Calculated properties

Q: What does r2SCAN+D3(BJ) give for CdAt<sub>2</sub> (P-3m1)?
A: The electron effective mass is 0.14 mₑ.

Q: What does GGA-PBEsol give for the (001) face of Sr<sub>2</sub>Ga<sub>3</sub> (Cmcm) (4.3 Å film)?
A: The N(E) within ~0.2 eV of E<sub>F</sub> is 0.574 states/eV per atom.

Task: estimate the HSE result for the (100) face of SrRu<sub>2</sub>SiP (I4mm) (8.2 Å film).
Answer: work function Φ 3.78 eV

Q: What does HSE give for the (11-20) surface of HfZr2S6 (P-3m1) (4.7 Å film)?
A: The electron affinity χ is 4.56 eV.

Task: estimate the GGA-PBEsol result for a neutral Sc vacancy (next to 5 Bi and 1 Te) in Sc5Bi4Te (I4/m) (30-atom cell).
Answer: N(E) within ~0.4 eV of E<sub>F</sub> 0.298 states/eV per atom

Q: What does SevenNet-0 (machine-learned potential) give for Ba<sub>3</sub>Sr<sub>3</sub>S<sub>2</sub>Te<sub>2</sub>Se<sub>2</sub> (P2/m)?
A: The transverse wave speed c<sub>T</sub> in a polycrystalline solid is 2.071 km s⁻¹ and the Debye characteristic temperature from elastic data is 208.8 K.

Q: What does AM05 give for the (11-20) face of LaNiO<sub>3</sub> (R-3c) (5.4 Å film)?
A: The N(E) within ~0.2 eV of E<sub>F</sub> is 0.455 states/eV per atom, the spin polarization ratio near the Fermi energy is -37.47 % and the maximum local spin moment is 0.733 Bohr magnetons.

Task: estimate the r²SCAN result for neutral hydrogen at an interstitial site in HfZrTi<sub>2</sub>N<sub>4</sub> (R-3m) (32-atom cell).
Answer: maximum host-atom displacement Δr<sub>max</sub> 0.117 Å

Task: estimate the GGA-PBEsol result for the (001) face of Zr<sub>3</sub>Al<sub>2</sub>O (P4<sub>1</sub>32) (3.7 Å film).
Answer: work function Φ 3.48 eV

Q: What does SevenNet-l3i5 (machine-learned potential) give for Nb<sub>2</sub>CoNi<sub>3</sub> (P6<sub>3</sub>/mmc)?
A: The enthalpy of formation is -0.21 eV/atom.

Task: estimate the PET-OMat-S (machine-learned potential) result for cadmium substituting for indium in chalcopyrite silver indium telluride (1 in 8).
Answer: energy of substitution 0.25 eV

Task: estimate the GGA-PBEsol result for ZnNa2SiSe4 (Fmm2).
Answer: a-axis length 7.783 Å, unit cell dimension b 7.787 Å, unit-cell parameter c 13.65 Å, mass per unit volume 3.654 g/cm3, mean nearest-neighbour (NN) spacing 2.446 Å and mean nearest-neighbour (NN) distance of zinc for a coordination number of 4 2.480 Å

Task: estimate the OFR2 result for Be<sub>2</sub>Hg<sub>8</sub>Se<sub>6</sub>TeS<sub>3</sub> (C2) (remark: doubtful: it includes the strain energy of another functional's geometry).
Answer: enthalpy of mixing ΔH<sub>mix</sub> from the Imm2 end members BeHg<sub>4</sub>Se<sub>3</sub>Te<sub>2</sub> and BeHg<sub>4</sub>Se<sub>3</sub>S<sub>2</sub> 5.437 meV per atom

Task: estimate the vdW-DF3-opt2 result for the (001) face of Cr (chromium) (Pm-3n) (6.2 Å film).
Answer: work function Φ 4.99 eV
As measured, Cr (A2 (bcc), Im-3m) has a work function of 4.37 eV (photoelectric).

Task: estimate the r²SCAN result for a neutral vacancy on the cobalt sublattice in HfCo<sub>2</sub> (Fd-3m) (24-atom cell).
Answer: N(E) within ~0.4 eV of E<sub>F</sub> 0.859 states/eV per atom, spin polarization ratio near the Fermi energy -30.88 %, cell spin magnetic moment 14.24 Bohr magnetons and maximum local spin moment 1.243 Bohr magnetons

Task: estimate the GGA-PBEsol result for Zn substituting for Al (site 3 of 3) in GaAl5P6 (P-4m2) (1 in 20).
Answer: energy of substitution 1.49 eV

Q: What does HSE give for the (10-10) face of FePt<sub>2</sub> (P-62m) (19.1 Å film)?
A: The net magnetic moment μ is 1.41 μ_B/atom.

Task: estimate the r²SCAN result for a neutral vacancy on the nickel sublattice in YNiB<sub>4</sub> (I4/mmm) (24-atom cell).
Answer: N(E) within ~0.4 eV of E<sub>F</sub> 0.259 states/eV per atom

Q: What does GGA-PBEsol give for iodine substituting for sulfur (site 2 of 3) in monoclinic gallium(III) sulfide (Cc) (1 in 18)?
A: The calculated largest energy gap near the Fermi level is 1.258 eV and the calculated occupied-unoccupied gap is 0.000 eV.
Experiment gives undoped Ga2S3 (monoclinic, Cc) a band gap of 3.05 eV (single crystal, 300 K, thermoreflectance).

Q: What does GGA-PBEsol give for a neutral vacancy on the tin sublattice in AuCu<sub>4</sub>Sn (F-43m) (24-atom cell)?
A: The N(E) within ~0.4 eV of E<sub>F</sub> is 0.360 states/eV per atom.

Task: estimate the vdW-DF-cx result for the (11-20) face of TiNbMo<sub>2</sub>N<sub>4</sub> (P-6m2) (5.7 Å film).
Answer: N(E) within ~0.2 eV of E<sub>F</sub> 0.644 states/eV per atom

Task: estimate the r²SCAN result for a sheet of SnP2O6F2 (P-3) (1 layer).
Answer: electron affinity χ 3.35 eV

Q: What does PET-MAD-S 1.6 (machine-learned potential) give for Rh6Mg4InGa (I4/mmm)?
A: The enthalpy of formation is -0.56 eV/atom.

Task: estimate the optB88-vdW result for aluminum substituting for silicon (next to 2 Ni) in HfPt<sub>2</sub>NiSi<sub>4</sub> (Pm) (1 in 16).
Answer: N(E) within ~0.4 eV of E<sub>F</sub> 0.367 states/eV per atom

Q: What does GGA-PBEsol give for a neutral titanium-on-hafnium antisite defect in Hf<sub>6</sub>TiN<sub>7</sub> (R-3) (28-atom cell)?
A: The N(E) within ~0.4 eV of E<sub>F</sub> is 0.355 states/eV per atom.

Q: What does PBEsol+D3(BJ) give for a neutral vacancy on the zinc sublattice (site 1 of 4) in Zn<sub>2</sub>SSe (Pmc2<sub>1</sub>) (32-atom cell, from the pure elements) (remark: doubtful: it includes the strain energy of another functional's geometry)?
A: The ΔE<sub>f</sub> is 3.27 eV.

Task: estimate the r²SCAN result for the (110) face of YZrZn<sub>2</sub> (P4/mmm) (9.6 Å film).
Answer: N(E) within ~0.2 eV of E<sub>F</sub> 0.858 states/eV per atom

Q: What does r2SCAN+rVV10 give for a neutral vacancy on the bromine sublattice in Rb<sub>2</sub>NaRhBr<sub>6</sub> (P-3m1) (30-atom cell, from the pure elements)?
A: The ΔE<sub>f</sub> is 2.29 eV.

Task: estimate the r²SCAN result for a neutral vacancy on the barium sublattice (site 2 of 3) in Ba<sub>7</sub>BiSb<sub>2</sub>O<sub>2</sub> (I4/mmm) (24-atom cell).
Answer: average outward displacement of the defect's nearest neighbors 0.263 Å and maximum host-atom displacement Δr<sub>max</sub> 0.276 Å

Task: estimate the DD-r2SCANH result for Te substituting for Pt in PtN2 (Pa-3) (1 in 8).
Answer: calculated largest energy gap near the Fermi level 0.661 eV

Q: What does HSE give for a neutral vacancy on the beryllium sublattice in RbBeCl<sub>3</sub> (Cmc2<sub>1</sub>) (30-atom cell)?
A: The calculated largest energy gap near the Fermi level is 3.909 eV and the calculated occupied-unoccupied gap is 3.909 eV.

Task: estimate the GGA-PBEsol result for Sr<sub>2</sub>CuSi (R3m).
Answer: N(E) within ~0.2 eV of E<sub>F</sub> 0.743 states/eV per atom, average Fermi velocity 3.086 10⁵ m/s, modulus of rigidity (Hill average) 12.81 GPa, Hill Young's modulus E<sub>H</sub> 33.17 GPa, elastic modulus C<sub>11</sub> 67.76 GPa and elastic modulus C<sub>12</sub> 14.87 GPa